First-principles data

Formula & Symmetry & System & observed & Theory & Remark & Mean atomic volume [Å3/atom] \\
\hline
monoclinic Sn$_3$HfTe$_8$ & P2/m & - & - & PBE+D3(BJ) & - & 30 \\
zinc-blende CdS & F-43m & - & volume = 24.81 Å³/atom (diffraction) & PW91 & - & 26 \\
rhombohedral ordered PbTe$_{0.5}$S$_{0.5}$ & R-3m & under biaxial strain of +1.5% in the (0001) plane & - & r²SCAN & - & 31 \\
cubic CdAg & Fd-3m & - & CdAg (Pm-3m): volume = 18.46 Å³/atom (diffraction) & PET-OMat-S (machine-learned potential) & - & 20 \\
monoclinic Ti$_3$HfGe$_2$Si$_6$ & P2 & at 3 GPa & - & GGA-PBE & - & 15 \\
TiZrN2 & P-6m2 & +1% biaxial strain in the (10-10) plane & - & PET-OMat-S (machine-learned potential) & - & 11 \\
orthorhombic Zn$_3$S$_2$Se & Imm2 & under biaxial strain of -2% in the (010) plane & - & MACE-MPA-0 (machine-learned potential) & - & 21 \\
monoclinic Ni$_2$Pt$_2$GeSi$_3$ & Pm & - & - & GGA-PBE & - & 14 \\
orthorhombic Mo$_2$Ti$_2$CN & Imm2 & under biaxial strain of +0.8% in the (100) plane & - & GGA-PBEsol & - & 12 \\
SiSn & Imm2 & +2% uniaxial strain along [100] & - & GFN1-xTB (tight binding) & - & 27 \\
Ca2CuBiO4 & P4/mmm & - & - & MACE-MPA-0 (machine-learned potential) & - & 15 \\
hexagonal PbSrP & P-6m2 & at 6 GPa & - & PET-OMat-S (machine-learned potential) & - & 26 \\
Y2PTe2S & P-3m1 & - & - & PET-OMat-S (machine-learned potential) & - & 25 \\
trigonal HgZnSeTe & P3m1 & - & - & GGA-PBEsol & - & 28 \\
tetragonal FePd$_3$ & P4/mmm & - & - & EAM (force field) & not the ground state & 14 \\
tetragonal AlSc$_2$InN$_4$ & P-4m2 & under biaxial strain of +1.5% in the (001) plane & - & GGA-PBEsol & - & 14 \\
TmAg2In & Fm-3m & - & volume = 20.24 Å³/atom (diffraction) & r2SCAN+rVV10 & - & 21 \\
trigonal V$_2$Nb$_3$TaN$_6$ & P3m1 & - & - & MACE-MPA-0 (machine-learned potential) & - & 10 \\
trigonal MoWS$_3$Se & P3m1 & - & - & LDA & - & 18 \\
51R-SiC & R3m & +0.5% biaxial strain in the (0001) plane & unstrained SiC (51-layer polytype, R3m): volume = 10.34 Å³/atom (diffraction) & EDIP (force field) & - & 10 \\
trigonal SnTaS$_3$Se & P3m1 & - & - & PBE+D3(BJ) & - & 21 \\
monoclinic CuSe$_2$O$_5$ & C2/c & under biaxial strain of +1.5% in the (010) plane & unstrained CuSe2O5 (C2/c): volume = 13.97 Å³/atom (292 K, diffraction) & rev-vdW-DF2 & not the ground state & 14 \\
Cs2SrZnBr6 & I4/m & - & - & PET-OMat-S+D3(BJ) (machine-learned potential) & - & 35 \\
Sc2Te2Se & I-4m2 & - & - & GGA-PBE & - & 30 \\